Formula, Space group, Case, Method, Remark, Result, measured
manganese orthotellurate, #148, ε_biax = -1.5% in the (11-20) plane, r²SCAN, not the ground state, c-axis lattice parameter 10.51 Å; volumetric mass density 5.417 g/cm^3; mean distance to the closest neighbouring atom 1.973 Å; shortest center-to-vertex distance in the Mn coordination polyhedron 2.070 Å; longest center-to-vertex distance in the Mn coordination polyhedron 2.379 Å; out-of-plane strain ε⊥ for the (11-20) orientation 1.443 %, "unstrained Mn3TeO6 (Mg3TeO6 type, R-3): density 5.31 g/cm³ (X-ray density); unstrained Mn3TeO6 (R-3): a = 8.867, c = 10.673 Å (293 K, diffraction)"
tetragonal BaTiO3, P4mm, -, GGA-PBEsol, doubtful, c-axis lattice parameter 4.070 Å, "a = 3.992, c = 4.032 Å (tetragonal perovskite)"
ScInGa2O6, #164, ε_biax = -3% in the (10-10) plane, GGA-PBEsol, -, c-axis lattice parameter 11.53 Å; volumetric mass density 5.992 g/cm^3; mean distance to the closest neighbouring atom 1.951 Å; shortest center-to-vertex distance in the In coordination polyhedron 2.155 Å; longest center-to-vertex distance in the In coordination polyhedron 2.200 Å; out-of-plane strain ε⊥ for the (10-10) orientation 3.150 %, -
lithium hydroxide, #129, -0.8% uniaxial deformation along [110], PBE+D3(BJ), doubtful, c-axis lattice parameter 4.081 Å, "unstrained LiOH (tetragonal, P4/nmm): a = 3.55, c = 4.35 Å"
TaMoN, #129, +0.8% uniaxial deformation along [100], GGA-PBE, -, c-axis lattice parameter 7.825 Å; volumetric mass density 12.82 g/cm^3; mean distance to the closest neighbouring atom 2.193 Å; shortest center-to-vertex distance in the N coordination polyhedron 2.181 Å; longest center-to-vertex distance in the N coordination polyhedron 2.267 Å; mean transverse strain ε_trans -0.221 %, "unstrained TaMoN (P4/nmm): a = 3.081, c = 7.8 Å (diffraction)"
Li2Cr3TeO8, #166, ε_biax = +2.25% in the (10-10) plane, GGA-PBEsol, -, c-axis lattice parameter 15.50 Å; volumetric mass density 4.549 g/cm^3; mean distance to the closest neighbouring atom 1.994 Å; shortest center-to-vertex distance in the O coordination polyhedron 1.972 Å; longest center-to-vertex distance in the O coordination polyhedron 2.221 Å; out-of-plane strain ε⊥ for the (10-10) orientation -1.539 %, -
Mg2TiSiO6, R3, +1.2% uniaxial strain along [11-20], GGA-PBEsol, -, c-axis lattice parameter 13.05 Å; volumetric mass density 3.921 g/cm^3; mean distance to the closest neighbouring atom 1.857 Å; shortest center-to-vertex distance in the Si coordination polyhedron 1.752 Å; longest center-to-vertex distance in the Si coordination polyhedron 1.895 Å; mean transverse strain ε_trans -0.316 %, -
CuIn2Te4, I-4, +1% biaxial strain in the (100) plane, GGA-PBEsol, -, c-axis lattice parameter 12.14 Å; volumetric mass density 6.154 g/cm^3; mean distance to the closest neighbouring atom 2.619 Å; shortest center-to-vertex distance in the In coordination polyhedron 2.798 Å; longest center-to-vertex distance in the In coordination polyhedron 2.813 Å; out-of-plane strain ε⊥ for the (100) orientation -1.212 %, -
Ti2CN, #123, +0.8% uniaxial deformation along [100], GGA-PBEsol, -, c-axis lattice parameter 4.244 Å; volumetric mass density 5.251 g/cm^3; mean distance to the closest neighbouring atom 2.122 Å; shortest center-to-vertex distance in the Ti coordination polyhedron 2.122 Å; longest center-to-vertex distance in the Ti coordination polyhedron 2.130 Å; mean transverse strain ε_trans -0.164 %, -
Sc2AsPO8, I-4m2, +3% uniaxial strain along [100], GGA-PBE, -, c-axis lattice parameter 5.958 Å; volumetric mass density 3.834 g/cm^3; mean distance to the closest neighbouring atom 1.731 Å; shortest center-to-vertex distance in the P coordination polyhedron 1.558 Å; longest center-to-vertex distance in the P coordination polyhedron 1.563 Å; mean transverse strain ε_trans -0.480 %, -
ordered Sn0.2Ge0.8, #160, ε_biax = -1.2% in the (010) plane, GGA-PBE, -, c-axis lattice parameter 50.80 Å; volumetric mass density 5.250 g/cm^3; mean distance to the closest neighbouring atom 2.512 Å; shortest center-to-vertex distance in the Ge coordination polyhedron 2.470 Å; longest center-to-vertex distance in the Ge coordination polyhedron 2.664 Å; out-of-plane strain ε⊥ for the (010) orientation 0.700 %, -
Au2SnBi, #187, -, GGA-PBEsol, doubtful, c-axis lattice parameter 5.562 Å, -